RuNi2Ge6 (P-3m1) was studied in PBEsol, where its formation energy equals -0.18 eV/atom.

ordered Hf₀.₂₅Zr₀.₂₅Ti₀.₅Si₀.₅Ge₀.₅ (Pm, No. 6) ((100)-plane biaxial strain: -1%) was studied in PBEsol, where its computed energy gap equals 0.00 eV.

WMo3Te8 (Pmm2) was studied in rev-vdW-DF2, where its formation energy equals -0.21 eV/atom.

Within PBEsol, ThB6 (Pm-3m) (+1.6% biaxial strain in the (001) plane, other dimensions held) is found to have a density of states N(E) averaged over approximately EF ± 0.2 eV of 0.234 states/eV per atom, an energy difference ΔE with respect to the unstrained lattice of 8.592 meV/atom and a mean biaxial stress (tension positive) of 8.486 GPa.

C₂Sr-II (-1% axial strain in the [001] direction) was studied in LDA, where its V/N equals 18.0 Å³/atom. As measured, unstrained C2Sr (C2/c) has a volume of 19.25 Å³/atom (diffraction).

O₃P₂ (Fd3̄m, No. 227) was studied in SevenNet-l3i5+D3(BJ) (machine-learned potential), where its V/N equals 17.2 Å³/atom. Measurements on O3P2 (P21/m) find a volume of 16.60 Å³/atom (diffraction).

Within LDA, ScTaO4 (Cmc21) (at 15 GPa) is found to have a computed energy gap of 3.66 eV.

rock-salt ScS (Fm-3m) was studied in PBE, where its K0 equals 100 GPa.

AlO₄Ta (Cmc2₁, No. 36) ((001)-plane biaxial strain: +2.25%) was studied in HSE06@PBE, where its computed Eg^dir equals 4.553 eV.

Within PBEsol, Co₃Fe (P4/mmm, No. 123) is found to have a unit-cell parameter a of 2.459 Å, a lattice constant c of 7.025 Å, a calculated density of 9.094 g cm⁻³, a ⟨dNN⟩ of 2.444 Å, a shortest center-to-vertex distance in the Co coordination polyhedron of 2.439 Å and a longest Co bond length in the first coordination shell of 2.505 Å.

Within LDA, InS (C2/m, No. 12) ((010)-plane biaxial strain: +1%) is found to have a V/N of 22.4 Å³/atom. As measured, unstrained InS (Pnnm) has a volume of 23.29 Å³/atom (diffraction).

Within revPBE, BaBe₃O₄ (P6̄2c, No. 190) is found to have a second-order elastic constant C33 of 244.7 GPa, a second-order elastic constant C44 of 52.99 GPa, a Hill-averaged Poisson ratio of 0.256, a vL (polycrystal) of 7.269 km/s, a polycrystalline transverse sound velocity of 4.161 km/s and a Debye characteristic temperature from elastic data of 614.4 K.

Within PET-OMat-S (machine-learned potential), alpha-Y (+1.5% strain along [112̄0], no Poisson relaxation) (remark: without LO-TO splitting) is found to have a highest-frequency Γ mode without LO–TO splitting of 143 cm-1.

Within PBE, Al₂O₆ScY (P2₁/c, No. 14) is found to have a polycrystalline shear modulus in the Voigt-Reuss-Hill approximation of 60.42 GPa and a Hill-averaged Young's modulus of 158.0 GPa.

Within PBEsol, cubic Laves phase LaAl2 (Fd-3m) is found to have a K0 of 72 GPa. As measured, it has a bulk modulus of 69 GPa.

HfO₈V₂W (Cmmm, No. 65) ((110)-layered antiferromagnetic order) was studied in PBE, where its magnetic moment per atom equals 0.00 μB/atom.